DFT results

We ran DFT-LDA on AlAs2In2Sb (I-4m2, no. 119) (-3% biaxial strain parallel to (001)) and found that its lowest ω_opt(Γ) (< 0 if imaginary) is 35.57 cm⁻¹.
We ran PET-OMat-S (machine-learned potential) on Ca2MoO6Ti (I4/m, no. 87) and found that its lowest ω_opt(Γ) (< 0 if imaginary) is -130.8 cm⁻¹.
When GeNb2Sn (P-6m2, no. 187) is calculated with PET-MAD-S 1.6 (machine-learned potential), the lowest ω_opt(Γ) (< 0 if imaginary) is 117.1 cm⁻¹.
When Al2Cu (P-3m1, no. 164) is calculated with PET-OMat-S (machine-learned potential), the lowest ω_opt(Γ) (< 0 if imaginary) is 105.4 cm⁻¹.
We ran DFT (PBEsol) on B2 AlRu ([001] axis strained uniaxially by -3%) and found that its lowest ω_opt(Γ) (< 0 if imaginary) is 323.1 cm⁻¹.
We ran PBE+D3(BJ) on MoSe6Te2W3 (Pmm2, no. 25) and found that its lowest ω_opt(Γ) (< 0 if imaginary) is 27.24 cm⁻¹.
We ran DFT (PBEsol) on Ga2BC2 (I4/mmm) and found that its lowest ω_opt(Γ) (< 0 if imaginary) is -122.7 cm⁻¹.
When GeS8Si2Sn (P2, no. 3) is calculated with MACE-MPA-0 (machine-learned potential) (remark: doubtful: it relaxed to a cell whose proportions differ from the given one's by over 8%), the lowest ω_opt(Γ) (< 0 if imaginary) is 21.97 cm⁻¹.
We ran PBE+D3(BJ) on 1T-PtSe2 (P-3m1) (-1.2% uniaxial strain along [1-100]) and found that its lowest ω_opt(Γ) (< 0 if imaginary) is 158.1 cm⁻¹.
Experimentally, GeO2 (P42/mnm) has an electronic permittivity of 4.4 (along c). Experimentally, GeO2 (amorphous) has a refractive index of 1.6176 (at 486 nm). When α-PbO2-type GeO2 (Pbcn, no. 60) is calculated with DFT (PBEsol), the lowest ω_opt(Γ) (< 0 if imaginary) is 188.2 cm⁻¹, the average electronic part of the relative permittivity is 4.527 and the orientationally averaged refractive index in the long-wavelength limit is 2.128.
When NW (P-6m2, no. 187) (constrained to the TaN lattice) is calculated with rev-vdW-DF2, the lowest ω_opt(Γ) (< 0 if imaginary) is 403.4 cm⁻¹.
We ran DFT (PBE) on Mn2Pd (P-3m1, no. 164) (remark: not the ground state) and found that its lowest ω_opt(Γ) (< 0 if imaginary) is 81.55 cm⁻¹.
When HfO4Zr (P-4m2, no. 115) (-0.5% biaxial strain parallel to (001)) is calculated with MACE-MPA-0 (machine-learned potential), the lowest ω_opt(Γ) (< 0 if imaginary) is 52.79 cm⁻¹.
We ran r2SCAN meta-GGA on Al2GaN4Sc (P3m1, no. 156) and found that its lowest ω_opt(Γ) (< 0 if imaginary) is 95.57 cm⁻¹.
We ran DFT (PBEsol) on CdFMgN (P3m1, no. 156) (-1.5% biaxial strain parallel to (0001)) and found that its lowest ω_opt(Γ) (< 0 if imaginary) is 58.62 cm⁻¹.
We ran DFT (PBE) on WMoO4 (Cmmm) and found that its lowest ω_opt(Γ) (< 0 if imaginary) is 142.0 cm⁻¹.
We ran PBE+D3(BJ) on CdHgSTe (P3m1, no. 156) and found that its lowest ω_opt(Γ) (< 0 if imaginary) is 18.27 cm⁻¹.
Measurements on unstrained AlAs (sphalerite, F-43m) find an electronic permittivity of 8.16 (extrapolated to high frequency). We ran DFT (PBEsol) on AlAs (under biaxial strain of +2.25% in the (001) plane, other dimensions fixed) and found that its lowest ω_opt(Γ) (< 0 if imaginary) is 334.4 cm⁻¹ and its average electronic part of the relative permittivity is 9.918.
When HgSeTe2Zn2 (P3m1, no. 156) (4 GPa) is calculated with Stillinger-Weber (force field), the lowest ω_opt(Γ) (< 0 if imaginary) is 41.94 cm⁻¹.
We ran r2SCAN meta-GGA on B1 SSc (-1.5% biaxial strain parallel to (110)) and found that its lowest ω_opt(Γ) (< 0 if imaginary) is 315.8 cm⁻¹.
We ran SevenNet-0 (machine-learned potential) on ε-FeSi (P213, no. 198) ([111] axis strained uniaxially by +1.6%) and found that its lowest ω_opt(Γ) (< 0 if imaginary) is 113.2 cm⁻¹.
We ran PET-OMat-S (machine-learned potential) on FeLaO6Ru2 (R3, no. 146) and found that its lowest ω_opt(Γ) (< 0 if imaginary) is 81.16 cm⁻¹.
We ran PBE+D3(BJ) on MoSTe (R3m, no. 160) and found that its lowest ω_opt(Γ) (< 0 if imaginary) is 161.2 cm⁻¹.
We ran PET-OMAD-S (machine-learned potential) on NbP2 (P6/mmm, no. 191) and found that its lowest ω_opt(Γ) (< 0 if imaginary) is -34.45 cm⁻¹.
When Al2GaInSb4 (P3m1, no. 156) (under biaxial strain of -3% in the (0001) plane, other dimensions fixed) is calculated with PET-MAD-S 1.6 (machine-learned potential), the lowest ω_opt(Γ) (< 0 if imaginary) is 28.84 cm⁻¹.
When Cd2HgMgS4 (Cm, no. 8) is calculated with SevenNet-l3i5+D3(BJ) (machine-learned potential), the lowest ω_opt(Γ) (< 0 if imaginary) is 27.39 cm⁻¹.
We ran PET-OMat-S (machine-learned potential) on LiNaNi2O4 (C2/m, no. 12) and found that its lowest ω_opt(Γ) (< 0 if imaginary) is 122.2 cm⁻¹.
We ran DFT (PBEsol) on GaN2Sc (R-3m, no. 166) (constrained to the ScAlN2 lattice) and found that its lowest ω_opt(Γ) (< 0 if imaginary) is 157.3 cm⁻¹ and its average electronic part of the relative permittivity is 8.747.
We ran GFN1-xTB (tight binding) on C8PbSi7 (P3m1, no. 156) (10 GPa) and found that its lowest ω_opt(Γ) (< 0 if imaginary) is 58.78 cm⁻¹.
We ran DFT (PBE) on Al8BaSr (Cmmm, no. 65) ([100] axis strained uniaxially by +1.6%) and found that its lowest ω_opt(Γ) (< 0 if imaginary) is 53.73 cm⁻¹.
We ran PBE+D3(BJ) on HfSSe (P3m1, no. 156) (under biaxial strain of +1.5% in the (0001) plane, other dimensions fixed) and found that its lowest ω_opt(Γ) (< 0 if imaginary) is 110.3 cm⁻¹.
We ran DFT (PBE) on MgO2Zn (P3m1, no. 156) (+2% biaxial strain parallel to (0001)) and found that its lowest ω_opt(Γ) (< 0 if imaginary) is 136.8 cm⁻¹, its average electronic part of the relative permittivity is 3.826 and its orientationally averaged refractive index in the long-wavelength limit is 1.956.